PBEsol predicts that VPd2Cu [Fmmm] (remark: doubtful: it relaxed to a cell whose proportions differ from the given one's by over 8%) has a volume per atom of 13 Å³ per atom.

HSE06 predicts that RuVHf₄N₄ [Cm, #8] has a volume per atom of 12 Å³ per atom.

HSE06 gives MoZn₂O₄ [C2/c, #15] a volume per atom of 14 Å³ per atom.

PBEsol gives In₇P₂As₄Sb [R3m, #160] (at 4 GPa) a volume per atom of 27 Å³ per atom.

HSE03 predicts that Al₄PtCo₂ [Imm2, #44] has a volume per atom of 13 Å³ per atom.

r2SCAN gives Zn₃MgSr₄Ge₄ [C2/c, #15] a volume per atom of 25 Å³ per atom.

HSE06 gives RuV₁₀ [C2/m, #12] (-1% biaxial strain in the (001) plane) a volume per atom of 13 Å³ per atom.

r2SCAN gives Sn₄AgAu₂ [R3̄m, #166] a volume per atom of 24 Å³ per atom.

LDA gives NaFeF3 [Cmcm] (-2% uniaxial strain along [010]) a volume per atom of 11 Å³ per atom. Experimentally, unstrained NaFeF3 (Cmcm) has a volume of 11.95 Å³/atom (300 K, diffraction).

PET-OMat-S (machine-learned potential) gives BaAuRhP2 [I-4m2] a volume per atom of 22 Å³ per atom.

SevenNet-l3i5 (machine-learned potential) predicts that Ag₂Au₂Ti₇Zr [I4mm, #107] has a volume per atom of 18 Å³ per atom.

HSE12s predicts that MoNb₁₁ [Cmmm, #65] has a volume per atom of 18 Å³ per atom.

r2SCAN gives CsCl-type lead sulphide a volume per atom of 24 Å³ per atom. Measurements on PbS (Fm-3m) find a volume of 25.98 Å³/atom (200 K, diffraction).

MACE-MPA-0 (machine-learned potential) gives CdZnCe [P6̄2m, #189] a volume per atom of 24 Å³ per atom.

SOGGA predicts that MnNi5Ga4 [P4/mmm] has a volume per atom of 12 Å³ per atom.

PBEsol predicts that SmRbO₂ [R3̄m, #166] has a volume per atom of 18 Å³ per atom. When it is measured, the volume is 18.23 Å³/atom (diffraction).

HSE06 predicts that Al₂Ga₂NP₃ [Cm, #8] has a volume per atom of 18 Å³ per atom.

r2SCAN predicts that Zr₂Ti₂O [P4/mmm, #123] (-1.6% biaxial strain in the (110) plane) has a volume per atom of 16 Å³ per atom.

vdW-DF-C09 predicts that caesium silver bismuth chloride double perovskite (-0.75% biaxial strain in the (001) plane) has a volume per atom of 31 Å³ per atom. In experiments on unstrained Cs2AgBiCl6 (Fm-3m), the volume is 31.43 Å³/atom (293 K, diffraction).

PBEsol gives BiTlTe [Pnma, #62] a volume per atom of 34 Å³ per atom.

r2SCAN predicts that MoRu₂TiN₄ [P3̄m1, #164] (at 12 GPa) has a volume per atom of 10 Å³ per atom.

PBEsol gives K₆OSe₂ [P3̄m1, #164] a volume per atom of 28 Å³ per atom.

PBEsol gives PdMoTiSi₃ [Amm2, #38] a volume per atom of 15 Å³ per atom.

PBEsol predicts that Sc4InSnC2 [P-6m2] has a volume per atom of 18 Å³ per atom.

r2SCAN gives WScMg₂O₆ [C2/m, #12] a volume per atom of 11 Å³ per atom.

MACE-MPA-0+D3(BJ) (machine-learned potential) predicts that PS₂ [C2/m, #12] has a volume per atom of 21 Å³ per atom.

rev-vdW-DF2 gives CrMn₂Se₄ [P4̄2m, #111] (remark: doubtful: the run may have ended in a false, metastable or unconverged electronic or spin state) a volume per atom of 24 Å³ per atom.

PET-MAD-S 1.6+D3(BJ) (machine-learned potential) gives gold trichloride [P2₁/c, #14] (+1% biaxial strain in the (001) plane) a volume per atom of 26 Å³ per atom. Experiment gives unstrained AuCl3 (P21/c) a volume of 26.81 Å³/atom (diffraction).

r2SCAN-L gives Sb4SeTe5 [Imm2] (at 3 GPa) a volume per atom of 29 Å³ per atom.

vdW-DF-cx gives Sr₄PBiSe [I4mm, #107] a volume per atom of 37 Å³ per atom.

r2SCAN predicts that InLi₂Pr [Fm3̄m, #225] has a volume per atom of 22 Å³ per atom.

HSE06+D3 gives C₅₂H₃₂N₆ [P1̄, #2] a volume per atom of 10 Å³ per atom. Measurements on C52H32N6 (P-1) find a volume of 10.63 Å³/atom (295 K, diffraction).